DFT results

Task: estimate the GGA-PBEsol result for Co4NiSi10 in Immm.
Answer: calculated VBM–CBM gap 0.0 eV

Q: What does PBE0@PBE give for ordered GaTe0.5Se0.5 in P-6m2 (at 4 GPa) (remark: doubtful: the step to a band edge, which was taken from another method's bands, may not hold here)?
A: The calculated VBM–CBM gap is 1.4 eV.
Experiment gives GaTe0.5Se0.5 (alloy, monoclinic, C2/m) a band gap of 1.8 eV (nanostructure, photoluminescence).

Q: What does HSE give for Cs2Pb2Cl3I3 in P-4m2 (at 1.5 GPa)?
A: The calculated VBM–CBM gap is 2.5 eV.

Q: What does HSE give for WCl6 (tungsten(VI) chloride) in Im-3m ((001) biaxial strain, ε = -0.5%)?
A: The calculated VBM–CBM gap is 2.6 eV.

Q: What does GW (G₀W₀@PBE) give for wurtzite gallium mononitride in P63mc?
A: The calculated VBM–CBM gap is 2.9 eV.
As measured, it has a band gap of 3.44 eV (hexagonal, 298 K).

Q: What does r²SCAN give for In4GaAlN6 in Cm (-1.2% uniaxial strain along [100])?
A: The calculated VBM–CBM gap is 1.0 eV.

Task: estimate the GGA-PBEsol result for NbVW2 in P2/m (P2/m-ordered, unlike-pair fraction 50%).
Answer: calculated VBM–CBM gap 0.0 eV

Task: estimate the DFT-LDA result for a free-standing 2D crystal of MgP2ZrS6 (cell parameters taken from MgP2TiS6).
Answer: calculated VBM–CBM gap 0.0 eV

Q: What does PBE0@PBE give for PtS in P42/mmc (+0.75% biaxial strain in the (001) plane)?
A: The calculated VBM–CBM gap is 2.3 eV.
As measured, unstrained PtS (P42/mmc) has a band gap of 0.64 eV (thermal gap).

Q: What does GGA-PBEsol give for WAsBr in P-3m1?
A: The calculated VBM–CBM gap is 0.0 eV.

Q: What does GGA-PBEsol give for Fe2PtNi2 in Cm ((001) biaxial strain, ε = +3%)?
A: The calculated VBM–CBM gap is 0.0 eV.

Task: estimate the HSE06@PBE result for Ru4Ge3C in R3 (under uniaxial strain of +1% in the [0001] direction) (remark: doubtful: the step to a band edge, which was taken from another method's bands, may not hold here).
Answer: calculated VBM–CBM gap 0.4 eV